Calculated properties

Within r2SCAN+D3(BJ)-ATM, LaAgOSe in P4/nmm is found to have a calculated band gap of 1.71 eV. Al$_{6}$As$_{5}$Sb in #21 (at 3 GPa) was studied in B3LYP, where its calculated band gap equals 2.38 eV. Within HSE06, ZrHfNbN$_{3}$ in #156 (-2.25% (0001) biaxial strain) (remark: without LO-TO splitting) is found to have a highest optical phonon frequency at Γ of 569 1/cm. Within PBEsol+U, CdZn3Te4 in P-4m2 is found to have a volume per atom of 29.2 A^3/atom. Within mBEEF, TiPt2Al in Fm-3m is found to have a N(E) within ~0.2 eV of E$_{F}$ of 0.708 states/eV per atom and an average electron speed at the Fermi level of 4.527 10⁵ m/s. ZrTiGe$_{2}$O$_{8}$ in #71 (at 5 GPa) was studied in rigid-ion Morse (force field), where its volume per atom equals 10.3 A^3/atom. Within PBEsol, HfAl in #63 (in the unit cell of HfNi) is found to have a N(E) within ~0.2 eV of E$_{F}$ of 0.550 states/eV per atom and an average electron speed at the Fermi level of 4.912 10⁵ m/s. chalcopyrite BeSnAs2 in I-42d was studied in r²SCAN (remark: without LO-TO splitting), where its highest optical phonon frequency at Γ equals 517 1/cm. Within HSE06+D3(BJ), Janus SnSSe in #156 (under uniaxial strain of +3% in the [11$\bar{2}$0] direction) is found to have a calculated direct band gap of 2.013 eV. SrAu$_{2}$GeS$_{2}$Se$_{2}$ in #5 was studied in PBEsol, where its volume per atom equals 24.8 A^3/atom. Within vdW-DF-C09, Nb$_{2}$CoNi$_{3}$Si$_{4}$ in #21 (remark: doubtful: it includes the strain energy of another functional's geometry) is found to have a ΔE$_{f}$ of -0.58 eV per atom. Within r²SCAN, LaNiP in I41md (on the lattice of LaNiAs) (remark: without LO-TO splitting) is found to have a highest optical phonon frequency at Γ of 267 1/cm. Ga$_{2}$AlP$_{2}$As in #164 (at 1.5 GPa) was studied in r²SCAN, where its lowest optical phonon frequency at Γ (imaginary shown as negative) equals 55.86 1/cm. As measured, unstrained InP (zincblende, F-43m) has a band gap of 1.42 eV (0 K). Within HSE06, zinc blende InP (strained +3.6% in shear between [110] and [001]) is found to have a calculated direct band gap of 1.254 eV. Rb$_{2}$HfCl$_{2}$I$_{4}$ in #12 (under uniaxial strain of +0.5% in the [100] direction) was studied in r²SCAN (remark: without LO-TO splitting), where its highest optical phonon frequency at Γ equals 291 1/cm. Experiment gives unstrained BaRuO3 (R-3m) a volume of 13.78 Å³/atom (diffraction). Within PET-MAD-S 1.6 (machine-learned potential), 9R-BaRuO$_{3}$ (under uniaxial strain of -0.8% in the [0001] direction) is found to have a volume per atom of 13.7 A^3/atom. Within HSE06, YRu$_{2}$Si$_{2}$ in #69 is found to have a calculated band gap of 0.00 eV. Within WC, Hf2GeN in P63/mmc is found to have a N(E) within ~0.2 eV of E$_{F}$ of 0.361 states/eV per atom. HfZr$_{2}$Al in #123 was studied in rVV10, where its volume per atom equals 21.0 A^3/atom. Within PBEsol, BaCaAuP in #216 is found to have a compression modulus of 50 GPa. In experiments on unstrained Ca2SnO4 (Pbam), the band gap is 5.05 eV. Ca$_{2}$SnO$_{4}$ in #55 (-1.5% (001) biaxial strain) was studied in HSE06, where its calculated band gap equals 4.56 eV. Ta$_{3}$Co$_{5}$ in #65 was studied in LDA, where its N(E) within ~0.4 eV of E$_{F}$ equals 0.930 states/eV per atom. YScAl$_{2}$N$_{4}$ in #10 (+3.6% (001) biaxial strain) was studied in GW (G0W0 from r2SCAN) (remark: doubtful: the result may have an error that comes from the set-up or the analysis), where its calculated direct band gap equals 1.877 eV. Within M05-2X, BaSrAg2P2 in P-3m1 (-1.2% biaxial strain in the (0001) plane) is found to have a calculated direct band gap of 3.088 eV.